According to r²SCAN, Sc₅SiTe₅ [C2/m] has a volume per atom of 26.5 Å³/atom.

At the HSE06 level, Ba₂GeO₂S₂ (010) [P2₁/m] (12.2 Å film) shows an average nearest-neighbor distance of 2.117 Å, a film thickness measured between the outermost atomic centers of 11.19 Å and a minimum interatomic distance of 1.752 Å.

According to TM, Al replacing Pb (Al(Pb)) in Sr₂CaPbSe₄ [P2/m] (1 in 4) (remark: doubtful: it includes the strain energy of another functional's geometry) has a substitutional energy of 1.36 eV.

At the HISS+SOC level, monoclinic lead selenate (001) (10.5 Å film) shows a computed E_gap of 5.45 eV. In experiments on bulk PbSeO4 (P21/c), the band gap is 4.3 eV (powder, diffuse reflectance).

At the LDA level, MgGeF4 [P1] shows a harmonic mean of the directional hole effective masses of 3.065 m_e.

At the r²SCAN+D3(BJ)+SOC level, Nb replacing Hf (Nb(Hf)) in Hf₂Si (dihafnium silicide) [I4/mcm] (1 in 16) shows a near-Fermi-level density of states (DOS, window half-width ≈ 0.4 eV) of 0.394 states/eV per atom.

According to PBEsol+DMFT, A15 Nb3Ge [Pm-3n] has a largest local d moment surviving at long times in the paramagnet of 0.153 Bohr magnetons, an instantaneous d-shell moment (maximum over sites) of 1.724 Bohr magnetons and a mass enhancement m*/m of 1.121.

According to SCAN+rVV10, NaCl-type radium oxide (110) (4.0 Å film) has an ionization energy of 3.10 eV.

According to LDA, Ti₂Ni (101) [I4/mcm] (13.2 Å film) has a near-Fermi-level density of states (DOS, window half-width ≈ 0.2 eV) of 1.497 states/eV per atom.

According to BEEF-vdW, Ag replacing Zr (Ag(Zr)) in orthorhombic strontium zirconate [Pnma] (1 in 8) (remark: doubtful) has a net spin magnetization integrated over the cell of 0.112 Bohr magnetons and a maximum site-projected spin moment of 0.036 Bohr magnetons.

According to PBEsol, Pb₂HgF₆ (001) [Immm] (12.2 Å film) has an ionization energy of 6.32 eV.

At the r²SCAN+SOC level, V substituting for Hf (site 1 of 2) in Hf4Zr2C5 [R-3m] (1 in 12) shows a near-Fermi-level density of states (DOS, window half-width ≈ 0.4 eV) of 0.412 states/eV per atom.

According to r²SCAN, CrGe₂ (001) [Pnma] (8.2 Å film) (remark: doubtful) has an E_surf of 1.42 J/m^2.

At the vdW-DF-cx level, a neutral W vacancy (site 2 of 3) in W3MoSSe7 [Pm] (24-atom cell, from the pure elements) (remark: doubtful: it includes the strain energy of another functional's geometry) shows a defect formation enthalpy ΔHf of 4.73 eV.

At the r²SCAN level, a (101̄0)-oriented film of VNi₃ (about 8 Å thick) shows a vacuum work function of 4.82 eV.

At the r²SCAN level, Na₄InBr₅ (100) [I4/m] (14.4 Å film) shows a computed E_gap of 2.45 eV.